Calculated properties

niobium arsenide (NbAs) (#109); DFT-LDA; density 8.245 g/cm³; mean distance to the nearest neighbour 2.591 Å; lattice constant a 3.422 Å; lattice constant c 11.54 Å; mean distance from the As site to its 6 nearest neighbours 2.595 Å; vs experiment: density 7.93 g/cm³ (tetragonal), a = 3.452, c = 11.68 Å (NbAs type)
AsN3Nb2Ta2 (#5); DFT-LDA; density 11.28 g/cm³; mean distance to the nearest neighbour 2.248 Å; lattice constant a 4.253 Å; lattice constant b 10.79 Å; lattice constant c 4.270 Å; β of the conventional cell 92.35 °
Hf4CrN5 (I4/m); r2SCAN meta-GGA; density 12.45 g/cm³; mean distance to the nearest neighbour 2.197 Å; lattice constant a 7.050 Å; lattice constant c 4.487 Å; mean distance from the Hf site to its 6 nearest neighbours 2.242 Å
2H-gallium phosphide, external pressure of 1.5 GPa; r2SCAN+rVV10; density 4.234 g/cm³; mean distance to the nearest neighbour 2.338 Å; shortest distance from Ga to another atom 2.338 Å; vs experiment: GaP (zincblende, F-43m) at ambient pressure: density 4138 kg/m³ (298 K)
SSeSn2 (#166); DFT-LDA; density 5.932 g/cm³; mean distance to the nearest neighbour 2.880 Å; lattice constant a 4.104 Å; lattice constant c 20.06 Å; mean distance from the Sn site to its 6 nearest neighbours 2.900 Å
Ba2HfO4 (I4/mmm); DFT (PBE); density 7.169 g/cm³; mean distance to the nearest neighbour 2.272 Å; lattice constant a 4.193 Å; lattice constant c 13.62 Å; mean distance from the Hf site to its 6 nearest neighbours 2.102 Å
ClH2Na2Sb (#6), external pressure of 3 GPa; DFT (PBE); density 3.027 g/cm³; mean distance to the nearest neighbour 2.128 Å; shortest distance from Na to its first shell of neighbours 2.289 Å; longest distance from Na to its first shell of neighbours 3.182 Å; change in volume -19.55 %
LiInIr4O8 (F-43m), -1% biaxial strain in the (001) plane; DFT (PBE); density 9.661 g/cm³; mean distance to the nearest neighbour 2.093 Å; shortest distance from Li to its first shell of neighbours 2.160 Å; longest distance from Li to its first shell of neighbours 2.160 Å; strain normal to the (001) plane 1.192 %
sodium yttrium fluoride (NaYF4) (#166); DFT (PBEsol); density 3.785 g/cm³; mean distance to the nearest neighbour 2.247 Å; lattice constant a 3.892 Å; lattice constant c 18.85 Å; mean distance from the Na site to its 6 nearest neighbours 2.462 Å; vs experiment: NaYF4 (β, fluorite structure, Fm-3m): density 3.87 g/cm³ (298 K)
rock-salt yttrium nitride (#225), -3% strain applied along the [110] axis; DFT (PBEsol); density 6.076 g/cm³; mean distance to the nearest neighbour 2.401 Å; shortest distance from N to its first shell of neighbours 2.401 Å; longest distance from N to its first shell of neighbours 2.441 Å; mean transverse strain 0.624 %; vs experiment: unstrained YN (Fm-3m): density 5.89 g/cm³ (X-ray density)
cubic rubidium germanium iodide; r2SCAN meta-GGA; density 4.294 g/cm³; mean distance to the nearest neighbour 3.210 Å; lattice constant a 5.928 Å; mean distance from the Rb site to its 12 nearest neighbours 4.192 Å; vs experiment: a = 5.994 Å (diffraction)
Hg2Mg2STe3 (#25); r2SCAN meta-GGA; density 5.649 g/cm³; mean distance to the nearest neighbour 2.655 Å; lattice constant a 4.525 Å; lattice constant b 9.066 Å; lattice constant c 6.195 Å; mean distance from the Hg site to its 4 nearest neighbours 2.787 Å
LaScB2S6 (R-3); r2SCAN meta-GGA; density 2.997 g/cm³; mean distance to the nearest neighbour 2.002 Å; lattice constant a 6.146 Å; lattice constant c 20.21 Å; mean distance from the La site to its 6 nearest neighbours 2.921 Å
MoS6W (#99); DFT (PBEsol); density 3.391 g/cm³; mean distance to the nearest neighbour 2.206 Å; lattice constant a 6.295 Å; lattice constant c 5.835 Å; mean distance from the S site to its first shell of neighbours 2.265 Å
HfS4Zr (#119); DFT (PBEsol); density 4.828 g/cm³; mean distance to the nearest neighbour 2.510 Å; lattice constant a 5.024 Å; mean distance from the S site to its 3 nearest neighbours 2.518 Å
InF3 (R-3c); DFT (PBEsol); density 4.750 g/cm³; mean distance to the nearest neighbour 2.084 Å; lattice constant a 5.345 Å; lattice constant c 14.56 Å; mean distance from the In site to its 6 nearest neighbours 2.084 Å; vs experiment: density 4.39 g/cm³ (hexagonal, 298 K), a = 5.419, c = 14.43 Å (VF3 type)
tausonite (STO), -1% strain applied along the [110] axis; DFT (PBEsol); density 5.179 g/cm³; mean distance to the nearest neighbour 2.100 Å; shortest distance from Ti to its first shell of neighbours 1.941 Å; longest distance from Ti to its first shell of neighbours 1.952 Å; mean transverse strain 0.247 %; vs experiment: unstrained SrTiO3 (Pm-3m): density 5.123 g/cm³ (298 K)
potassium niobate (KNbO3) (#38), initial symmetry Pm; DFT (PBE); density 4.452 g/cm³; mean distance to the nearest neighbour 2.076 Å; lattice constant a 3.983 Å; lattice constant b 5.789 Å; lattice constant c 5.824 Å; shortest distance from Nb to another atom 1.871 Å; vs experiment: density 4.62 g/cm³ (distorted perovskite), a = 4.007 Å (perovskite, on the paper's own axes)
Ge2HfO5Zn (#156); rVV10; density 5.688 g/cm³; mean distance to the nearest neighbour 2.046 Å; lattice constant a 3.250 Å; mean distance from the Hf site to its 6 nearest neighbours 2.117 Å
silicon carbide (SiC) (#8); DFT (PBEsol); density 3.194 g/cm³; mean distance to the nearest neighbour 1.741 Å; lattice constant a 10.92 Å; lattice constant b 2.785 Å; lattice constant c 4.517 Å; β of the conventional cell 114.4 °; vs experiment: SiC (α (6H), P63mc): density 3.2 g/cm³
GaIn3P4 (#215), -3% equibiaxial strain in (001); DFT (PBEsol); density 4.800 g/cm³; mean distance to the nearest neighbour 2.420 Å; shortest distance from P to its first shell of neighbours 2.363 Å; longest distance from P to its first shell of neighbours 2.516 Å; strain normal to the (001) plane 3.124 %
B1 rubidium chloride; r2SCAN meta-GGA; density 2.780 g/cm³; mean distance to the nearest neighbour 3.306 Å; lattice constant a 6.611 Å; mean distance from the Cl site to its 6 nearest neighbours 3.306 Å; vs experiment: density 2.76 g/cm³ (NaCl type), a = 6.58 Å
InN4Y3 (#65); DFT-LDA; density 6.686 g/cm³; mean distance to the nearest neighbour 2.362 Å; lattice constant a 6.676 Å; lattice constant b 9.618 Å; lattice constant c 3.385 Å; mean distance from the Y site to its 6 nearest neighbours 2.382 Å
BHfW (#156); DFT (PBEsol); density 14.34 g/cm³; mean distance to the nearest neighbour 2.226 Å; lattice constant a 3.141 Å; lattice constant c 5.059 Å; mean distance from the B site to its 6 nearest neighbours 2.255 Å
zirconium monosilicide (ZrSi) (#65); DFT (PBEsol); density 5.672 g/cm³; mean distance to the nearest neighbour 2.735 Å; lattice constant a 3.887 Å; lattice constant b 4.670 Å; lattice constant c 3.848 Å; mean distance from the Zr site to its 12 nearest neighbours 2.933 Å; vs experiment: ZrSi (phase not stated): density 5.65 g/cm³ (X-ray density)
Hf4Si3Ge (P2/m); DFT (PBE); density 10.02 g/cm³; mean distance to the nearest neighbour 2.714 Å; lattice constant a 4.875 Å; lattice constant b 3.912 Å; lattice constant c 7.566 Å; β of the conventional cell 90.27 °
O5SnW (#107); DFT (PBE); density 4.790 g/cm³; mean distance to the nearest neighbour 1.865 Å; lattice constant a 5.327 Å; lattice constant c 9.348 Å; mean distance from the Sn site to its 5 nearest neighbours 2.001 Å
CGe3Pb2Si2 (#38); DFT (PBEsol); density 6.403 g/cm³; mean distance to the nearest neighbour 2.241 Å; lattice constant a 3.945 Å; lattice constant b 6.911 Å; lattice constant c 13.33 Å; mean distance from the Pb site to its first shell of neighbours 2.697 Å
F3NaNi (#221); DFT (PBEsol) (remark: doubtful); density 3.930 g/cm³; mean distance to the nearest neighbour 2.103 Å; lattice constant a 3.884 Å; mean distance from the Na site to its 12 nearest neighbours 2.746 Å
germania (GeO2) (#119); DFT (PBE); density 3.295 g/cm³; lattice constant a 9.085 Å; lattice constant c 5.111 Å; vs experiment: GeO2 (amorphous): density 3.64 g/cm³
AlGa3P2Sb2 (#25); DFT (PBE); density 4.464 g/cm³; mean distance to the nearest neighbour 2.494 Å; lattice constant a 4.137 Å; lattice constant b 4.141 Å; lattice constant c 11.76 Å; mean distance from the P site to its 4 nearest neighbours 2.450 Å
Fe2Ni3Pd2Pt (#25); DFT (PBE); density 11.09 g/cm³; mean distance to the nearest neighbour 2.551 Å; lattice constant a 3.767 Å; lattice constant b 3.791 Å; lattice constant c 7.294 Å; mean distance from the Pt site to its 12 nearest neighbours 2.700 Å